Ir₅Ni in P6̄m2, #187 was studied in PET-OMat-S (machine-learned potential), where its C44 equals 75.91 GPa, its Voigt-Reuss-Hill Poisson ratio ν_VRH equals 0.330, its vL (polycrystal) equals 4.832 km s⁻¹, its shear sound speed (polycrystalline) equals 2.432 km s⁻¹ and its Debye temperature (elastic) equals 336.5 K. An ultrathin sheet of Se₄SnV (+2% uniaxial strain along a shortest lattice vector, other dimensions held) was studied in DFT-PBEsol, where its magnetic moment per atom equals 0.1 μB/atom. molybdenum monoarsenide in I4₁md, #109 (on the lattice of NbAs) was studied in MACE-MPA-0 (machine-learned potential), where its isotropic shear modulus μ (Hill approximation) equals 58.38 GPa, its modulus of elasticity (Hill average) equals 141.0 GPa, its C11 equals 161.1 GPa, its C12 equals 68.43 GPa, its C13 equals 34.52 GPa and its C33 equals 135.5 GPa. Within DFT-PBE, CoFeNi₃Pt₃ in Pmm2, #25 is found to have a volume of 13 Å³/atom. CoW₁₅ in Pm3̄m, #221 was studied in PET-OMat-S (machine-learned potential), where its bulk modulus B equals 281 GPa. silicon(IV) oxide in I4₁/amd, #141 was studied in DFT (LDA), where its total-energy difference E − E_P41212 equals 51.58 meV per atom. As₂Ga₆PSb₃ in P3m1, #156 was studied in DFT-PBEsol, where its bulk modulus B equals 60 GPa. In the lab, unstrained NaH4N3C3O4 (P-1) shows a volume of 9.97 Å³/atom (296 K, diffraction). Within PET-MAD-S 1.6+D3(BJ) (machine-learned potential), NaH₄N₃C₃O₄ in P1̄, #2 (+2% uniaxial strain along [001]) is found to have a volume of 10 Å³/atom.